{"compound": "zinc blende iron mononitride", "system": "biaxially strained by +1.5% in the (001) plane", "method": "DFT-r2SCAN", "average volume per atom [Å^3/atom]": 9.4, "expt.": "unstrained FeN (F-43m): volume 9.99 Å³/atom (diffraction)"}
{"compound": "L10 iron palladium", "space_group": "#123", "system": "AFM, alternating (110) planes", "method": "DFT-PBEsol", "average volume per atom [Å^3/atom]": 13.3}
{"compound": "Ag₂Au₃Cd₃Pd₄", "space_group": "#164", "method": "DFT-PBEsol", "average volume per atom [Å^3/atom]": 16.6}
{"compound": "calcite-type GaBO3", "space_group": "R-3c", "system": "-2.4% biaxial strain in the (0001) plane", "method": "DFT-r2SCAN", "average volume per atom [Å^3/atom]": 8.4, "expt.": "unstrained GaBO3 (R-3c): volume 8.53 Å³/atom (100 K, diffraction)"}
{"compound": "NbSi₆Ta₂", "space_group": "#21", "system": "biaxially strained by +1.6% in the (100) plane", "method": "PET-OMat-S (machine-learned potential)", "average volume per atom [Å^3/atom]": 15.1}
{"compound": "ordered AlP₀.₆As₀.₄", "space_group": "#160", "system": "biaxially strained by +1.5% in the (0001) plane", "method": "DFT-PBEsol", "average volume per atom [Å^3/atom]": 21.9}
{"compound": "Al₃As₂N", "space_group": "#156", "method": "DFT-PBE", "average volume per atom [Å^3/atom]": 18.8}
{"compound": "CoFe₉PdPt", "space_group": "#6", "system": "ε_[001] = +0.8%, uniaxial", "method": "EAM (force field)", "average volume per atom [Å^3/atom]": 11.8}
{"compound": "copper", "method": "DFT-r2SCAN", "average volume per atom [Å^3/atom]": 11.4, "expt.": "volume 11.60 Å³/atom (diffraction)"}
{"compound": "CuFeNi₂", "space_group": "#160", "method": "EAM (force field)", "average volume per atom [Å^3/atom]": 11.3}
{"compound": "In2Ga3Al3N8", "space_group": "Pm", "method": "PET-OMat-S (machine-learned potential)", "average volume per atom [Å^3/atom]": 12.3}
{"compound": "Ag₃Cu₃Sn₂", "space_group": "#25", "method": "vdW-DF-C09", "average volume per atom [Å^3/atom]": 16.2}